Formula & Symmetry & Case & Functional & Remark & Result & lab value \\
\hline
chalcopyrite MgSiP2 & - & (110) face, 8.1 Å thick film & r²SCAN & - & calculated Eg (direct) 1.323 eV & bulk MgSiP2 (chalcopyrite, I-42d): band gap 2.03 eV \\
LiC & Immm & (010) surface, 12.0 Å film & r²SCAN & - & E_vac − E_VBM 6.47 eV & - \\
ordered SnS1.25Te0.75 & R3m & - & r²SCAN & - & atomic volume 27.9 Å³ per atom & - \\
orthorhombic GeS & Pnma & sheet, 2 layers & PBE0@PBE & - & electron affinity χ 2.86 eV & GeS (Pnma): electron affinity 4.11 eV (photoemission ionisation energy minus band gap) \\
Bi2 S1 Te2 & R3m & free-standing 2D crystal, layer count 2 & GGA-PBEsol & doubtful & electron affinity χ 4.22 eV & - \\
Ge1 Ni1 Pt1 Si1 & Pmc2_1 & - & PET-OMat-S (machine-learned potential) & without LO-TO splitting & highest optical phonon frequency at Γ 370 cm⁻¹ & - \\
Hf2TiCN2 & P-3m1 & neutral N vacancy, 24-atom cell, from the pure elements & GGA-PBEsol & - & energy of formation 3.21 eV & - \\
B20 RuSi & - & neutral Ru on the Si site, 32-atom supercell, Si-rich conditions & GGA-PBEsol & doubtful: it includes the strain energy of another functional's geometry & energy of formation 4.44 eV & - \\